DFT results

| Formula | Space group | Case | experiment | Theory | Remark | Result |
|---|---|---|---|---|---|---|
| Co1 Ir2 | - | (110) thin film, about 9 Å thick ({100} on the underlying cubic axes), with Ni for the outermost Co | - | r2SCAN | - | near-Fermi-level density of states (DOS, window half-width ≈ 0.2 eV) 1.135 states/eV per atom; spin polarization near E_F 1.62 %; maximum spin magnetic moment on a single atom 1.823 Bohr magnetons |
| β-Cu3V2O8 | - | F_O defect (site 1 of 4), 1 in 16 | - | HSE06 | not the ground state | computed energy separation between the highest filled and lowest empty states 1.280 eV; total magnetization of the cell 5 Bohr magnetons; maximum spin magnetic moment on a single atom 0.762 Bohr magnetons |
| tetragonal WO3(101) surface | P4/ncc, #130 | 6.6 Å film | - | MACE-MPA-0 (machine-learned potential) | - | specific surface energy 0.8 J/m2 |
| Nb | Fd-3m, #227 | - | - | vdW-DF2 | - | near-Fermi-level density of states (DOS, window half-width ≈ 0.2 eV) 1.034 states/eV per atom |
| ordered MgS0.2Te0.8(100) surface | I-4m2, #119 | 6.7 Å film | - | PBEsol | doubtful: the cells may differ in a second way, such as a distortion that only some of them made, so their differences needn't come from the stated change | CBM depth below vacuum 3.4 eV |
| In2 Se3 Zr1 | P2_1/m, #11 | - | - | rVV10 | - | ΔE_f -0.8 eV/atom |
| ordered In0.5Ga0.5F3 | P-31c, #163 | neutral In_Ga defect, 48-atom cell, from the pure elements | - | optB88-vdW | doubtful: it includes the strain energy of another functional's geometry | ΔE_f 0.6 eV |
| Au1 La1 O3(100) surface | P2_1/m, #11 | 3.8 Å film | - | PBEsol | - | specific surface energy 0.6 J/m2 |
| α-NaVO3 | - | - | band gap = 3.1 eV (powder, 295 K, diffuse reflectance) | HISS | - | computed widest gap in the density of states around E_F 5.891 eV; computed energy separation between the highest filled and lowest empty states 5.891 eV |
| Co3 Cu1 Ni2 S8 | R3m, #160 | neutral V_Ni defect (6-fold site), 28-atom cell, from the pure elements | - | r2SCAN | - | ΔE_f 3.1 eV |
| Au2 Ca1 Cu1 In3 Y2 | Amm2, #38 | - | - | PBEsol | without LO-TO splitting | highest phonon wavenumber at q = 0 (without LO–TO splitting) 198 1/cm |
| In4 Rh1 Sc5(101) surface | P4/mmm, #123 | 12.5 Å film | - | PBEsol | - | near-Fermi-level density of states (DOS, window half-width ≈ 0.2 eV) 0.767 states/eV per atom; maximum spin magnetic moment on a single atom 0.273 Bohr magnetons |
| Mn1 N1 | I4/mmm, #139 | P_N defect, 1 in 16 | - | PBEsol | - | ΔE_sub 2.5 eV |
| Ag2 Ga1 Ge1 Sr1 | I4mm, #107 | neutral Ge_i defect, 25-atom cell, from the pure elements | - | PBEsol | - | ΔE_f 1.6 eV |
| Br1 Ca2 H3(11-20) surface | P-3m1, #164 | 11.6 Å film | - | r2SCAN | - | computed band gap 2.6 eV |
| Mo1 Ta1 W2 | Fm-3m, #225 | neutral V_W defect, 32-atom cell, from the pure elements | - | BEEF-vdW | doubtful: it includes the strain energy of another functional's geometry | ΔE_f 3.5 eV |